Nb-W compound NbW in Cmmm, at 12 gigapascals / r2SCAN+SOC (remark: doubtful: the k-mesh, or the interpolation on it, may be too coarse) / density of states within about 0.2 eV of the Fermi level: 0.579 states/eV per atom
Mo-Ir compound Mo2Ir in Fm-3m, at the lattice parameters of Mo2Co / LDA / density of states within about 0.2 eV of the Fermi level: 0.745 states/eV per atom / mean Fermi velocity: 4.928 10⁵ m/s
NbReS4 (niobium rhenium sulfide) in P-6m2, at 0.5 gigapascals / LDA / density of states within about 0.2 eV of the Fermi level: 0.745 states/eV per atom
orthorhombic GeNi in Pnma / PBEsol+SOC / density of states within about 0.2 eV of the Fermi level: 0.300 states/eV per atom
CGe3Si3Sn in Pmm2 / AM05 / density of states within about 0.2 eV of the Fermi level: 0.172 states/eV per atom
Ta-Nb-Al compound TaNbAl6 in P4/mmm, biaxial ε∥ = -0.5%, (001) plane / RPBE / density of states within about 0.2 eV of the Fermi level: 0.129 states/eV per atom
Co-Fe compound CoFe3 in P4/mmm, biaxial ε∥ = -0.75%, (001) plane / PBE / density of states within about 0.2 eV of the Fermi level: 0.643 states/eV per atom / mean Fermi velocity: 3.227 10⁵ m/s / spin polarisation near the Fermi level: 8.15 % / largest spin moment on one atom: 2.578 μB
WVO4 (tungsten vanadium oxide) in Cmmm / r2SCAN+rVV10 / density of states within about 0.2 eV of the Fermi level: 0.287 states/eV per atom / spin polarisation near the Fermi level: 73.89 % / largest spin moment on one atom: 1.760 μB
HfRhGe (hafnium rhodium germanide) in P-62m, biaxial ε∥ = -1%, (0001) plane / PBEsol / density of states within about 0.2 eV of the Fermi level: 0.591 states/eV per atom / energy relative to the unstrained cell: 2.402 meV/atom / mean in-plane stress, positive in tension: -2.691 GPa
VWN2 (vanadium tungsten nitride) in Imm2 / r2SCAN+rVV10 / density of states within about 0.2 eV of the Fermi level: 0.518 states/eV per atom / mean Fermi velocity: 3.920 10⁵ m/s
BaLu2Hf in P-6m2 / PBEsol / density of states within about 0.2 eV of the Fermi level: 1.040 states/eV per atom / mean Fermi velocity: 2.951 10⁵ m/s
HfTi2VSi4 (hafnium titanium vanadium silicide) in Pmm2, at 2 gigapascals / WC / density of states within about 0.2 eV of the Fermi level: 0.549 states/eV per atom
LaNi2Ge2 in I4/mmm / r²SCAN / density of states within about 0.2 eV of the Fermi level: 0.777 states/eV per atom
Co3Al4 in C2/m / PBEsol / density of states within about 0.2 eV of the Fermi level: 0.553 states/eV per atom
HfSe3TeZr in P3m1, biaxial ε∥ = +1%, (0001) plane / r2SCAN+D3(BJ) / density of states within about 0.2 eV of the Fermi level: 0.109 states/eV per atom / energy relative to the unstrained cell: 1.971 meV/atom / mean in-plane stress, positive in tension: 1.194 GPa
GaInNSb in Pmm2 / PW91 / density of states within about 0.2 eV of the Fermi level: 0.289 states/eV per atom / mean Fermi velocity: 7.453 10⁵ m/s
Sr2TaSnO6 (strontium tantalum tin oxide) in P4/mmm, at 5 gigapascals / LAK / density of states within about 0.2 eV of the Fermi level: 0.341 states/eV per atom
HfZrTi2N4 (hafnium zirconium titanium nitride) in C2/m / PBEsol / density of states within about 0.2 eV of the Fermi level: 0.383 states/eV per atom
Sr2TiRuO6 (strontium titanium ruthenium oxide) in I4/m, +3% [001] uniaxial strain, lateral dimensions fixed / r²SCAN / density of states within about 0.2 eV of the Fermi level: 0.223 states/eV per atom / spin polarisation near the Fermi level: -100 % / largest spin moment on one atom: 1.470 μB / energy relative to the unstrained cell: 9.869 meV/atom / uniaxial stress, positive in tension: 8.797 GPa
fcc Ti / PBE / density of states within about 0.2 eV of the Fermi level: 1.737 states/eV per atom / mean Fermi velocity: 3.358 10⁵ m/s / shear modulus (Hill average): 37.39 GPa / Young's modulus (Hill average): 100.7 GPa / energy relative to the hcp structure: 57.47 meV/atom / Poisson's ratio (Hill average): 0.346 [measured: Ti (P63/mmc): shear modulus 46 GPa (ultrasonic pulse-echo), Poisson's ratio 0.32 (298 K); Ti (hcp, P63/mmc): Young's modulus 116 GPa (293 K)]
WRe3 in Pmma / PBEsol / density of states within about 0.2 eV of the Fermi level: 0.854 states/eV per atom
Ir2PtNiSi4 (iridium platinum nickel silicide) in Pm, biaxial ε∥ = -1.2%, (100) plane / PBEsol / density of states within about 0.2 eV of the Fermi level: 0.227 states/eV per atom / energy relative to the unstrained cell: 4.998 meV/atom / mean in-plane stress, positive in tension: -4.596 GPa
Sn3Ge5 (tin germanide) in Pm, under biaxial strain of +1% in the (001) plane, other dimensions fixed / r²SCAN / density of states within about 0.2 eV of the Fermi level: 0.089 states/eV per atom / energy relative to the unstrained cell: 1.912 meV/atom / mean in-plane stress, positive in tension: 1.268 GPa
GeHfNiSi in Pmn2_1, biaxial ε∥ = -1.2%, (010) plane / AM05 / density of states within about 0.2 eV of the Fermi level: 0.286 states/eV per atom
CdTe (cadmium telluride) in P6_3/mmc, at the lattice parameters of MnTe / RPBE (remark: doubtful) / density of states within about 0.2 eV of the Fermi level: 0.179 states/eV per atom
SeTe3VW in P3m1 / rev-vdW-DF2 / density of states within about 0.2 eV of the Fermi level: 0.335 states/eV per atom / spin polarisation near the Fermi level: -43.23 % / largest spin moment on one atom: 0.811 μB
Rh-Fe compound RhFe in Pm-3m, at the lattice parameters of CoFe / SCAN / density of states within about 0.2 eV of the Fermi level: 0.698 states/eV per atom / mean Fermi velocity: 3.969 10⁵ m/s / spin polarisation near the Fermi level: -79.72 % / largest spin moment on one atom: 3.224 μB [measured: unstrained RhFe (Pm-3m): ordered moment 3.3 μB (for Fe, in the antiferromagnetic phase, by neutron diffraction)]
Ga-Al compound GaAl2 in I4/mmm, -0.8% strain applied along the [100] axis / SCAN (remark: doubtful: the k-mesh, or the interpolation on it, may be too coarse) / density of states within about 0.2 eV of the Fermi level: 0.329 states/eV per atom / mean Fermi velocity: 13.75 10⁵ m/s
perovskite CMgNi3, at 3 gigapascals / PBE / density of states within about 0.2 eV of the Fermi level: 0.869 states/eV per atom / Drude plasma energy (mean over directions): 3.321 eV / resistivity times mean free path, ρλ (mean over directions): 11.32 10⁻¹⁶ Ω m² [measured: CMgNi3 (Pm-3m) at ambient pressure: plasma energy 2.11 eV (polycrystal, 300 K, Drude-Lorentz fit to infrared conductivity)]
Hf2Zr3N5 (hafnium zirconium nitride) in R-3m, +0.5% strain applied along the [010] axis / PBE / density of states within about 0.2 eV of the Fermi level: 0.327 states/eV per atom / energy relative to the unstrained cell: 0.305 meV/atom / uniaxial stress, positive in tension: 1.804 GPa
InAuO (indium gold oxide) in P4/mmm / PBE / density of states within about 0.2 eV of the Fermi level: 0.342 states/eV per atom / mean Fermi velocity: 6.166 10⁵ m/s
TaW2Si6 in C222 / r2SCAN+rVV10 / density of states within about 0.2 eV of the Fermi level: 0.238 states/eV per atom